Calculated properties

Experimentally, PbFeO3 (charge-ordered orthorhombic perovskite superstructure, Cmcm) has an ordered moment of 3.8 μB (for Fe, 2 K, neutron powder diffraction). When PbFeO3 (lead iron oxide) (Pm-3m) is calculated with PBEsol, the electronic density of states near the Fermi level (within about 0.2 eV) is 0.334 states/eV per atom, the electron spin polarization in an energy window around E_F is -3.87 % and the largest local magnetic moment (spin contribution) is 2.718 μ_B.